DFT results

Calculations on fluorite-type magnesium hydride with PET-OMAD-S (machine-learned potential) yield a cell volume per atom of 8.8 A^3/atom. Experimentally, MgH2 (P42/mnm) has a volume of 10.27 Å³/atom (diffraction). Calculations on BaCrSO in P21/m with CHGNet 0.3.0 (machine-learned potential) yield a cell volume per atom of 21.3 A^3/atom. With r²SCAN, we obtain for aluminium niobate in P2/c a cell volume per atom of 10.0 A^3/atom. With PET-OMat-S (machine-learned potential), we obtain for potassium gold carbide (KAuC2) in P42/mmc (+2.4% isotropic strain within the (001) plane) a cell volume per atom of 27.3 A^3/atom. Calculations on Ti4Si2CN in P-3m1 with PET-OMat-S (machine-learned potential) yield a cell volume per atom of 12.7 A^3/atom. With BEEF-vdW, we obtain for dihafnium silicide in I4/mcm a cell volume per atom of 18.7 A^3/atom. With r²SCAN, we obtain for strontium zinc fluoride (SrZn2F6) in C2/m a cell volume per atom of 14.6 A^3/atom. Calculations on TiTa2SiC4 in P3m1 with GGA-PBEsol yield a cell volume per atom of 12.7 A^3/atom. With r2SCAN+rVV10, we obtain for scandium cobalt aluminum germanide (Sc3CoAl3Ge2) in P-62m a cell volume per atom of 16.7 A^3/atom. With HSE12s, we obtain for the Ti-Ga-Sn compound Ti4GaSn in P-6m2 a cell volume per atom of 17.0 A^3/atom. Calculations on yttrium gallium nitride (Y3GaN) in Pm-3m with optB86b-vdW yield a cell volume per atom of 21.0 A^3/atom. Calculations on Pb4Se2STe in Pm with PET-OMat-S (machine-learned potential) yield a cell volume per atom of 37.6 A^3/atom. Calculations on the Cu-Ag-In compound CuAgIn in Cc with HSE yield a cell volume per atom of 17.6 A^3/atom. Calculations on Hf2PdAu3 in P4mm with GGA-PBEsol yield a cell volume per atom of 17.6 A^3/atom. With MACE-MPA-0 (machine-learned potential), we obtain for Bi3SbS4O4 in Amm2 a cell volume per atom of 18.6 A^3/atom. With SevenNet-0 (machine-learned potential), we obtain for NbAu4 in Fmmm (remark: doubtful: it relaxed to a cell whose proportions differ from the given one's by over 8%) a cell volume per atom of 18.2 A^3/atom. Calculations on Zn4CdS2Te3 in R3m (-0.8% isotropic strain within the (10-10) plane) with GGA-PBEsol yield a cell volume per atom of 25.2 A^3/atom. With DFT-LDA, we obtain for strontium yttrium silicide (SrY3Si4) in Cm a cell volume per atom of 21.7 A^3/atom. Calculations on Ba2Ni3S5 in Cmmm with r²SCAN yield a cell volume per atom of 23.5 A^3/atom. Calculations on Ca2SnO4 in Pnma with r²SCAN yield a cell volume per atom of 15.5 A^3/atom. When Ca2SnO4 (Pbam) is measured, the volume is 13.02 Å³/atom (diffraction). With PET-OMat-S (machine-learned potential), we obtain for In3GaBi4 in I-42m a cell volume per atom of 38.7 A^3/atom. Calculations on tin germanide (SnGe) in P3m1 (under an applied pressure of 3 GPa) with r²SCAN yield a cell volume per atom of 27.6 A^3/atom. With r²SCAN, we obtain for lithium cadmium iodide (Li2CdI4) in P-42m (+1.2% isotropic strain within the (001) plane) a cell volume per atom of 37.5 A^3/atom. With SevenNet-l3i5 (machine-learned potential), we obtain for the Zr-Ni-Sn compound Zr2Ni2Sn in Cmmm (+0.75% isotropic strain within the (010) plane) a cell volume per atom of 17.9 A^3/atom. Measurements on unstrained Zr2Ni2Sn (P4/mbm) find a volume of 17.05 Å³/atom (diffraction). With GGA-PBEsol, we obtain for In2Hf2O7 in C2/m a cell volume per atom of 14.9 A^3/atom. With r2SCAN+D3(BJ), we obtain for Nb4Te5S3 in Cm a cell volume per atom of 24.5 A^3/atom. With rVV10, we obtain for Hg2Ga2Se3Te in R3m a cell volume per atom of 30.5 A^3/atom. With vdW-DF2, we obtain for ZrTiSe4 in P2/m a cell volume per atom of 26.9 A^3/atom. As measured, it has a volume of 23.13 Å³/atom (diffraction). Calculations on the W-Ni-Al compound W2NiAl3 in R-3m (uniaxial strain ∥ [0001]: -4.5%) with HSE yield a cell volume per atom of 13.2 A^3/atom. With MACE-MPA-0 (machine-learned potential), we obtain for the Ta-W-Ti compound TaW4Ti in Cmm2 a cell volume per atom of 16.5 A^3/atom. With r²SCAN, we obtain for scandium titanium nitride (ScTi2N) in Cmmm a cell volume per atom of 15.1 A^3/atom. With r²SCAN, we obtain for Pb2MgSSe2 in Imm2 a cell volume per atom of 25.6 A^3/atom.